Simulation summary

MgCN2 (R-3m), -2.4% uniaxial strain along [11-20], other dimensions held
functional: sX-LDA
calculated band gap Eg: 4.56 eV

NaAgHgGeSSe3 (#1), -2% biaxial strain in the (010) plane
functional: DFT (r2SCAN)
lowest zone-centre optic mode frequency (negative when imaginary): 24.93 cm^-1

KNaTl2I4 (P2/m), +3% uniaxial strain along [100]
functional: G0W0+BSE
refractive index n at 589 nm with electron-hole interaction: 2.195

InGa4Sb5 (R3m), at 4.5 GPa
functional: HSE12s
V/N: 28.0 Å³/atom

Mg3Hg2O5 (#12)
functional: DFT (r2SCAN)
ρ_calc: 8.035 g cm⁻³
average distance from each atom to its closest neighbor: 2.161 angstrom
lattice parameter along the a axis: 10.35 angstrom
cell length b: 3.098 angstrom
cell length c: 8.104 angstrom
β angle of the conventional unit cell: 118.2 degrees

YNiCuSi2 (#119)
functional: MACE-MPA-0 (machine-learned potential)
E_f: -0.73 eV per atom

La2GaAl2Ge (P-6m2)
functional: LDA (VWN)
near-Fermi-level density of states (DOS, window half-width ≈ 0.2 eV): 0.461 states/eV per atom

La3YS6 (P3m1), -1% biaxial strain in the (11-20) plane
functional: DFT (r2SCAN)
lowest zone-centre optic mode frequency (negative when imaginary): 54.36 cm^-1
direction-averaged optical dielectric constant: 6.304
long-wavelength index of refraction (isotropic average): 2.511

H8N2IBr (#99)
functional: SCAN+rVV10
V/N: 12.0 Å³/atom

ditungsten nitride (#59)
functional: hybrid DFT (HSE06)
V/N: 11.9 Å³/atom

YAl2GaN4 (Pmm2)
functional: hybrid DFT (HSE06)
calculated direct gap Eg,dir: 3.650 eV

BeCdSeTe (#25), +1.5% biaxial strain in the (100) plane, other dimensions held
functional: DFT (r2SCAN)
calculated direct gap Eg,dir: 1.283 eV

stannous sulfide (#62), +2.4% uniaxial strain along [001]
functional: CHGNet 0.3.0 (machine-learned potential)
remark: doubtful: it relaxed to a cell whose proportions differ from the given one's by over 8%
elastic strain energy: 0.379 meV/atom
uniaxial tensile stress (negative in compression): 0.219 GPa

Cs2ZnPbCl6 (Fm-3m)
functional: PBEsol+D3(BJ)
harmonic average of the effective mass of holes over crystal directions: 0.716 mₑ

lanthanum aluminium oxide (#74)
functional: SCAN+rVV10
V/N: 10.8 Å³/atom
lab value: LaAlO3 (Pm-3m): volume = 11.08 Å³/atom (diffraction)

tetrataenite (NiFe), +3% uniaxial strain along [100]
functional: hybrid DFT (HSE06)
V/N: 12.1 Å³/atom
lab value: unstrained NiFe (P4/mmm): volume = 11.49 Å³/atom (diffraction)

Sr3SeTe2 (#71)
functional: hybrid DFT (HSE06)
calculated direct gap Eg,dir: 3.108 eV

MgAgAl4 (C2/m)
functional: hybrid DFT (HSE06)
calculated band gap Eg: 0.00 eV

Sc4As3S (#65)
functional: DFT-LDA
remark: without LO-TO splitting
highest-frequency Γ mode without LO–TO splitting: 293 cm^-1

CaLiIn5 (#123)
functional: DFT (PBEsol)
remark: without LO-TO splitting
highest-frequency Γ mode without LO–TO splitting: 354 cm^-1

HfIrPdIn (#216)
functional: DFT (r2SCAN)
E_f: -0.73 eV per atom

CsMgAgSe2 (#67), on the lattice of CsMgAgS2
functional: DFT (PBEsol)
calculated band gap Eg: 1.98 eV

Zr3AgAu5Al3 (#44)
functional: DFT (r2SCAN)
remark: without LO-TO splitting
highest-frequency Γ mode without LO–TO splitting: 256 cm^-1

GaPSiS (#156)
functional: rev-vdW-DF2
harmonic average of the effective mass of holes over crystal directions: 0.352 mₑ
isotropic shear modulus μ (Hill approximation): 24.17 GPa
VRH-averaged elastic modulus E: 59.56 GPa
stiffness matrix element C11: 137.9 GPa
stiffness matrix element C12: 29.25 GPa